Simulation summary

formula  space group  system  lab value  method  remark  result
GaLuPAs  Pmm2  +1.6% equibiaxial strain in (010), other strain components zero  -  PBE0@PBE  -  computed direct band gap 2.109 eV
Co6Pd  C2/m  -2.4% biaxial strain in the (001) plane  -  DFT-PBEsol  -  average DOS within approximately ±0.2 eV of the Fermi level 1.047 states/eV per atom; DOS spin polarization near EF -73.01 %; maximum local spin moment 1.676 Bohr magnetons; mean in-plane stress σ∥ (positive = tensile) -8.806 GPa
NiI2 (nickel iodide)  -  2D sheet  -  DFT-HSE06  not the ground state  electron affinity χ 3.9 eV
GaAlSbBi  P3m1  ε_biax = -1.5% in the (0001) plane  -  DFT-PBE  -  lattice parameter a 4.394 angstrom; unit cell dimension c 7.401 angstrom; D_calc 5.737 g/cc; mean distance to the closest neighbouring atom 2.707 angstrom; shortest Bi–neighbor distance in the first coordination shell 2.728 angstrom; first-shell Bi bond distance (max.) 2.780 angstrom
YAlO3 (yttrium orthoaluminate)  Imma  under uniaxial strain of +0.75% in the [001] direction  -  LAK  -  directional harmonic mean hole mass ⟨1/mh*⟩⁻¹ 1.032 m_0
MnCuO2  P-1  ε_biax = +2.4% in the (100) plane  -  DFT-PBEsol  -  first-shell Cu bond distance (max.) 1.847 angstrom; strain along the (100) plane normal -2.478 %
ReNbS2Se2  R3m  -  -  revTPSS  doubtful: the average over energy may be far from the value at the Fermi level itself, and can even change the other way  average DOS within approximately ±0.2 eV of the Fermi level 0.654 states/eV per atom
alpha2-GaTi3  -  -  volume 16.54 Å³/atom (diffraction)  DFT-PBE  -  volume 16 Å3/atom
SMoO6  P4/mmm  -  -  DFT-PBEsol  doubtful: it includes the strain energy of another functional's geometry  E_f -1.0 eV atom⁻¹
GeS (germanium monosulfide)  -  2D sheet, both in-plane lattice constants changed by +2.4%  -  DFT-PBE  doubtful: it relaxed to a cell whose proportions differ from the given one's by over 8%  directional harmonic mean hole mass ⟨1/mh*⟩⁻¹ 0.860 m_0; strain energy per atom 5.317 meV per atom; mean in-plane stress (σxx + σyy)/2 (negative in compression) 0.987 N/m
MgSiO3  R3c  -  MgSiO3 (Pnma): transverse speed of sound 6.49 km/s (polycrystal, Brillouin scattering); MgSiO3 (enstatite, Pbca): Poisson's ratio 0.22; MgSiO3 (perovskite, Pnma): longitudinal speed of sound 10.7 km/s (300 K)  r2SCAN+rVV10  -  C13 123.1 GPa; C33 413.1 GPa; C44 148.8 GPa; Poisson's ratio νH in the Hill approximation 0.237; polycrystalline P-wave velocity 10.70 km/s; polycrystalline transverse sound velocity 6.283 km/s
Si3CGe2  Cm  -1% biaxial strain in the (010) plane  -  DFT-PBEsol  -  average DOS within approximately ±0.4 eV of the Fermi level 0.148 states/eV per atom; strain energy per atom 2.155 meV per atom; mean in-plane stress σ∥ (positive = tensile) -1.922 GPa
Mn6GaSn  P-6m2  -  -  DFT-PBE  not the ground state  volume 13 Å3/atom
Ni  Fm-3m  -  C12 147.3 GPa (cubic, single crystal, 298 K), C44 124.7 GPa (single crystal, 293 K, adiabatic), ordered moment 0.6 μB (fcc, for Ni, 0 K, neutron diffraction)  DFT-PBEsol  -  C12 183.1 GPa; C44 145.8 GPa; maximum local spin moment 0.644 Bohr magnetons
AlB5N3P3  Amm2  at 3 GPa  -  PBE+D3(BJ)  doubtful  average DOS within approximately ±0.4 eV of the Fermi level 0.129 states/eV per atom
SnCuO2  -  2D sheet  -  DFT-PBEsol  without LO-TO splitting  highest Γ-point phonon frequency 580 cm^-1
CuAgCl2  P3m1  -  -  DFT-HSE06  -  computed band gap 2.0 eV
AlGaIn2P4  R3m  lattice parameters set to In2GaAlAs4 values  -  DFT-PBEsol  -  effective mass of electrons 0.04 m_0
Sc2YN3  P-3m1  under uniaxial strain of +2% in the [0001] direction  -  DFT-r2SCAN  -  volume 13 Å3/atom
SnGe3O8  Immm  under uniaxial strain of -1.2% in the [010] direction  -  PBE+D3  -  directional harmonic mean hole mass ⟨1/mh*⟩⁻¹ 1.331 m_0
ZnPt2Se3  P-3m1  -  -  DFT (LDA)  -  D_calc 10.25 g/cc; mean distance to the closest neighbouring atom 2.479 angstrom; lattice parameter a 7.304 angstrom; unit cell dimension c 4.855 angstrom; mean distance between the zinc site and the 6 closest atoms 2.733 angstrom
VScCa2O6  I4/m  ε_biax = -2% in the (001) plane  -  DFT (LDA)  -  effective mass of electrons 0.95 m_0
Ge2SSe  -  2D sheet, both in-plane lattice constants changed by +0.5%  -  DFT-HSE06  -  E_vac − E_VBM 4.6 eV
Hg6SSe5  R3  -  -  Stillinger-Weber (force field)  -  compression modulus 54 GPa
NiPt2CoSi4  Pm  under uniaxial strain of -2% in the [001] direction  -  DFT-PBEsol  -  volume 13 Å3/atom
simple cubic arsenic  -  -  As (R-3m): Young's modulus 75.8 GPa  PET-MAD-S 1.6 (machine-learned potential)  -  isotropic shear modulus μ (Hill approximation) 27.76 GPa; Young's modulus E in the Hill approximation 73.89 GPa; C11 159.1 GPa; C12 29.66 GPa; C44 14.45 GPa; Poisson's ratio νH in the Hill approximation 0.331
Pd2AgSb  R-3m  under 4.5 GPa  -  DFT-r2SCAN  -  volume 17 Å3/atom
Co2LaGe2  I4/mmm  -  -  DFT-PBEsol  -  average DOS within approximately ±0.2 eV of the Fermi level 0.877 states/eV per atom; Drude ħω_p (rms average over x, y and z) 3.833 eV; bare in-plane plasma frequency ωp,ab 3.060 eV; Drude ħω_p (c-axis component) 5.034 eV; direction-averaged resistivity scaling figure of merit (ρ0λ) 13.47 10⁻¹⁶ Ω m²; ρλ figure of merit for basal-plane transport 18.32 10⁻¹⁶ Ω m²
hydrophilite (calcium chloride)  -  +2% equibiaxial strain in (100), other strain components zero  -  DFT-PBEsol  without LO-TO splitting  highest Γ-point phonon frequency 234 cm^-1
PdMg6Sb  Amm2  -  -  PET-OMat-S (machine-learned potential)  without LO-TO splitting  highest Γ-point phonon frequency 277 cm^-1
GaInSb2  P3m1  +2% equibiaxial strain in (0001), other strain components zero  -  rSCAN  -  strain energy per atom 8.228 meV per atom; mean in-plane stress σ∥ (positive = tensile) 2.062 GPa
Re2AuNaO8  I-4  under 3 GPa  -  BLYP  doubtful  directional harmonic mean hole mass ⟨1/mh*⟩⁻¹ 4.015 m_0